With DFT (r2SCAN), we obtain for Sc2SeS2 [Immm] a phononic thermal conductivity κph parallel to the crystallographic a axis at 300 K from the BTE at the r2SCAN level of 12.85 W m-1 K-1, a κph(300 K) parallel to b from the Peierls–Boltzmann equation at the r²SCAN level of 9.68 W m-1 K-1, a lattice thermal conductivity along the c axis at 300 K (BTE, r2SCAN) of 7.43 W m-1 K-1, a κ-weighted median phonon MFP (r2SCAN, BTE, 300 K) of 36.1 nm, an isotopically pure average lattice thermal conductivity at 300 K (r2SCAN, BTE) of 10.12 W m-1 K-1 and a r2SCAN BTE 4ph share of heat-carrying phonon scattering at T = 300 K of 13.5 %. With r2SCAN+rVV10, we obtain for wurtzite-derived Mg2SbN3 a phononic thermal conductivity κph parallel to the crystallographic a axis at 300 K from the BTE at the r2SCAN level of 38.51 W m-1 K-1, a κph(300 K) parallel to b from the Peierls–Boltzmann equation at the r²SCAN level of 39.49 W m-1 K-1, a lattice thermal conductivity along the c axis at 300 K (BTE, r2SCAN) of 48.75 W m-1 K-1, a κ-weighted median phonon MFP (r2SCAN, BTE, 300 K) of 243.8 nm, an isotopically pure average lattice thermal conductivity at 300 K (r2SCAN, BTE) of 43.85 W m-1 K-1 and a r2SCAN BTE 4ph share of heat-carrying phonon scattering at T = 300 K of 2.4 %. With DFT (r2SCAN), we obtain for alpha-SrSiO3 a phononic thermal conductivity κph parallel to the crystallographic a axis at 300 K from the BTE at the r2SCAN level of 2.66 W m-1 K-1, a κph(300 K) parallel to b from the Peierls–Boltzmann equation at the r²SCAN level of 2.65 W m-1 K-1, a lattice thermal conductivity along the c axis at 300 K (BTE, r2SCAN) of 3.40 W m-1 K-1, a κ-weighted median phonon MFP (r2SCAN, BTE, 300 K) of 31.8 nm, an isotopically pure average lattice thermal conductivity at 300 K (r2SCAN, BTE) of 3.01 W m-1 K-1 and a r2SCAN BTE 4ph share of heat-carrying phonon scattering at T = 300 K of 7.5 %. With DFT (r2SCAN), we obtain for AuSc3O6 [P-1, No. 2] a phononic thermal conductivity κph parallel to the crystallographic a axis at 300 K from the BTE at the r2SCAN level of 9.01 W m-1 K-1, a κph(300 K) parallel to b from the Peierls–Boltzmann equation at the r²SCAN level of 8.01 W m-1 K-1, a lattice thermal conductivity along the c axis at 300 K (BTE, r2SCAN) of 5.75 W m-1 K-1, a κ-weighted median phonon MFP (r2SCAN, BTE, 300 K) of 40.4 nm, an isotopically pure average lattice thermal conductivity at 300 K (r2SCAN, BTE) of 7.48 W m-1 K-1 and a r2SCAN BTE 4ph share of heat-carrying phonon scattering at T = 300 K of 5.2 %. Calculations on BaCu2Te2 [Pnma, No. 62] with r2SCAN+rVV10 yield a phononic thermal conductivity κph parallel to the crystallographic a axis at 300 K from the BTE at the r2SCAN level of 0.39 W m-1 K-1, a κph(300 K) parallel to b from the Peierls–Boltzmann equation at the r²SCAN level of 0.61 W m-1 K-1, a lattice thermal conductivity along the c axis at 300 K (BTE, r2SCAN) of 0.51 W m-1 K-1, a κ-weighted median phonon MFP (r2SCAN, BTE, 300 K) of 2.6 nm, an isotopically pure average lattice thermal conductivity at 300 K (r2SCAN, BTE) of 0.50 W m-1 K-1 and a r2SCAN BTE 4ph share of heat-carrying phonon scattering at T = 300 K of 31.3 %. In the lab, it shows a thermal conductivity of 0.9 W/(m K) (298 K) and a thermal conductivity of 0.61 W/(m K) (polycrystal, 324 K, less the electrons' part). With DFT (r2SCAN), we obtain for Mg2InPN4 [Pmn2_1, No. 31] a phononic thermal conductivity κph parallel to the crystallographic a axis at 300 K from the BTE at the r2SCAN level of 33.21 W m-1 K-1, a κph(300 K) parallel to b from the Peierls–Boltzmann equation at the r²SCAN level of 25.14 W m-1 K-1, a lattice thermal conductivity along the c axis at 300 K (BTE, r2SCAN) of 33.75 W m-1 K-1, a κ-weighted median phonon MFP (r2SCAN, BTE, 300 K) of 361.3 nm, an isotopically pure average lattice thermal conductivity at 300 K (r2SCAN, BTE) of 31.26 W m-1 K-1 and a r2SCAN BTE 4ph share of heat-carrying phonon scattering at T = 300 K of 2.1 %. With DFT (r2SCAN), we obtain for RbSb [P2_12_12_1, No. 19] a phononic thermal conductivity κph parallel to the crystallographic a axis at 300 K from the BTE at the r2SCAN level of 0.45 W m-1 K-1, a κph(300 K) parallel to b from the Peierls–Boltzmann equation at the r²SCAN level of 0.23 W m-1 K-1, a lattice thermal conductivity along the c axis at 300 K (BTE, r2SCAN) of 0.28 W m-1 K-1, a κ-weighted median phonon MFP (r2SCAN, BTE, 300 K) of 5.8 nm, an isotopically pure average lattice thermal conductivity at 300 K (r2SCAN, BTE) of 0.32 W m-1 K-1 and a r2SCAN BTE 4ph share of heat-carrying phonon scattering at T = 300 K of 15.8 %. Calculations on LaGdO2 [R-3m, No. 166] with DFT (r2SCAN) (remark: without scattering by electrons or spins; metallic, and in good metals electrons carry most of the heat; the lattice part leaves out scattering by electrons, so may be too high) yield a phononic thermal conductivity κph parallel to the crystallographic a axis at 300 K from the BTE at the r2SCAN level of 31.67 W m-1 K-1, a κph(300 K) parallel to b from the Peierls–Boltzmann equation at the r²SCAN level of 31.67 W m-1 K-1, a lattice thermal conductivity along the c axis at 300 K (BTE, r2SCAN) of 21.22 W m-1 K-1, an isotopically pure average lattice thermal conductivity at 300 K (r2SCAN, BTE) of 30.44 W m-1 K-1 and a lattice contribution to the thermal conductivity at 300 K, maximized over direction (Boltzmann equation, r2SCAN functional) of 31.67 W m-1 K-1.